Simulation summary

| Crystal | Space group | Case | Method | Result | experiment |
|---|---|---|---|---|---|
| LaSc3O6 | P3m1 | on the lattice of LaY3O6 | r²SCAN | reciprocal of the direction-averaged inverse hole effective mass 4.303 m_0 | - |
| hexagonal AlBaGe | P-6m2 | (0001) plane strained biaxially by +0.75% | GGA-PBEsol | calculated energy band gap 0.00 eV | unstrained AlBaGe (P-6m2): band gap = 0 eV (a metal, no gap) |